Computed values

monoclinic KEuGeS$_{4}$ in P2$_{1}$, No. 4 was studied in r2SCAN+rVV10, where its volume per atom equals 25.6 Å^3/atom. As measured, it has a volume of 25.33 Å³/atom (167 K, diffraction).
Within r2SCAN, hexagonal HfZrCTe in P6$_{3}$mc, No. 186 is found to have a volume per atom of 17.9 Å^3/atom.
tetragonal NbCuZn in I4mm, No. 107 was studied in r2SCAN, where its volume per atom equals 14.4 Å^3/atom.
triclinic C$_{24}$H$_{36}$N$_{2}$O$_{6}$ in P$\bar{1}$, No. 2 was studied in r2SCAN+rVV10, where its volume per atom equals 8.1 Å^3/atom.
orthorhombic Sc$_{2}$Cu$_{2}$Si$_{3}$ in Cmcm, No. 63 was studied in r2SCAN, where its volume per atom equals 15.3 Å^3/atom.
K4ScNp3S8 in R-3m was studied in r2SCAN+rVV10, where its volume per atom equals 26.0 Å^3/atom.
Within r2SCAN+rVV10, monoclinic La$_{6}$CSe$_{5}$ in C2/m, No. 12 is found to have a volume per atom of 27.0 Å^3/atom.
monoclinic C$_{2}$H$_{3}$Cl$_{3}$ in P2$_{1}$/c, No. 14 was studied in r2SCAN+rVV10, where its volume per atom equals 14.9 Å^3/atom. As measured, it has a volume of 15.61 Å³/atom (100 K, diffraction).
HfTi3Mn8 in P3m1 was studied in r2SCAN, where its volume per atom equals 14.6 Å^3/atom.
Within r2SCAN, tetragonal TiNbVZn in P4mm, No. 99 is found to have a volume per atom of 15.7 Å^3/atom.
monoclinic Th$_{3}$BSe$_{2}$ in C2/m, No. 12 was studied in r2SCAN+rVV10, where its volume per atom equals 25.1 Å^3/atom.
Within r2SCAN+U, monoclinic PuOF$_{2}$ in C2/c, No. 15 is found to have a volume per atom of 16.2 Å^3/atom.
Within r2SCAN, orthorhombic VMn$_{5}$Co$_{6}$ in Cmmm, No. 65 is found to have a volume per atom of 11.7 Å^3/atom.
monoclinic BiCuIrO$_{6}$ in Pc, No. 7 was studied in r2SCAN, where its volume per atom equals 11.6 Å^3/atom.
Within r2SCAN+rVV10, trigonal TlCaInCl$_{6}$ in P$\bar{3}$1c, No. 163 is found to have a volume per atom of 30.2 Å^3/atom.
Within r2SCAN+rVV10, monoclinic C$_{6}$H$_{4}$N$_{2}$S$_{4}$ in P2$_{1}$/c, No. 14 is found to have a volume per atom of 13.4 Å^3/atom. Measurements on it find a volume of 14.06 Å³/atom (291 K, diffraction).